Crystal; Space group; Case; Method; Cell volume per atom [Å3/atom]; expt.
monoclinic Ta₂Nb₂CrN₅; C2/m; -; PBEsol; 10.2; -
rhombohedral HfTi₂V₂N₅; R3m; -; PBE; 9.7; -
trigonal CoZnOSe; P3m1; -; CHGNet 0.3.0 (machine-learned potential); 17.0; -
tetragonal BiScO₃; I4/mcm; -; MACE-MPA-0 (machine-learned potential); 13.4; BiScO3 (C2): volume = 13.73 Å³/atom (diffraction)
CdHg3Se2Te2; Pm; -3.6% biaxial strain in the (001) plane; Stillinger-Weber (force field); 29.5; -
ε-W₂C; -; -2.25% biaxial strain parallel to (0001); PBEsol; 12.1; -
tetragonal Co₂B; I4/mcm; -; PET-OMat-S (machine-learned potential); 8.7; volume = 8.85 Å³/atom (diffraction)
K6InAuS4; R-3; -; PBE; 35.0; -
monoclinic MgZn₅S₃Se₃; Pm; -; PBE; 22.9; -
tetragonal YFeSi; P4/nmm; -; SevenNet-0 (machine-learned potential); 17.8; -
rhombohedral Hf₅C₂N₃; R3̄m; -; PBE; 12.0; -
cubic Li₂AgSn; F4̄3m; at a pressure of 20 GPa; PBEsol; 13.8; Li2AgSn (F-43m) at ambient pressure: volume = 17.58 Å³/atom (diffraction)
TaMo3S8; P-6m2; +3% uniaxial strain along [0001]; r2SCAN+D3(BJ); 18.8; -
cubic NiCuAl; F4̄3m; -; EAM (force field); 15.6; -
Ni4GeSi3; R3; +0.5% biaxial strain in the (0001) plane; MACE-MPA-0 (machine-learned potential); 11.7; -
monoclinic Pt₃Se₄Te₂; C2/m; at a pressure of 1 GPa; PET-MAD-S 1.6 (machine-learned potential); 23.0; -